Simulation summary

Formula; Symmetry; System; Theory; Remark; Computed bandgap [eV]; experiment
MgCdTe2; P3m1; -; HSE06@PBE; -; 2.10; -
B4 magnesia(11-20) surface; -; slab thickness = 8.3 Å; DFT-PBEsol; -; 3.06; bulk MgO (Fm-3m): band gap 7.8 eV (direct)
lead(II) selenide; Cmcm, no. 63; freestanding sheet, 1-layer; HSE06@PBE; -; 1.70; bulk PbSe (halite, Fm-3m): band gap 0.26 eV (298 K)
In3GaAlP5(11-20) surface; R3m, no. 160; slab thickness = 6.1 Å; HSE03; -; 1.12; -
NaCl-type tin monoselenide(001) surface; -; slab thickness = 11.9 Å; DFT-HSE06; -; 0.61; bulk SnSe (orthorhombic (GeS-type, Pnma)): band gap 0.99 eV (single crystal, 20 K, x-polarised optical absorption)
In3GaSe4; Pm, no. 6; -; HSE03; -; 0.89; -
Ga2AlInO6; Cm; -; WC; -; 1.88; -
lanthanum yttrium oxide(11-20) surface; P3m1, no. 156; slab thickness = 7.6 Å; DFT-PBEsol; -; 2.94; -
silicon(110) surface; -; 7.7 Å thick hydrogen-passivated film; DFT-HSE06; -; 1.89; bulk Si (diamond, Fd-3m): band gap 1.11 eV (298 K)
WMoS2Se2; Pm, no. 6; -; GFN1-xTB (tight binding); doubtful: it relaxed to a cell whose proportions differ from the given one's by over 8%; 1.32; WMoS2Se2 (alloy, P63/mmc): optical gap 1.74 eV (nanostructure, UV-Vis absorbance)
Li3AlGa2O6(100) surface; C2/m, no. 12; slab thickness = 8.4 Å; PBE+D3(BJ); -; 0.00; -
Al3InGa4As8; P3m1, no. 156; -; DFT-PBE; -; 0.34; -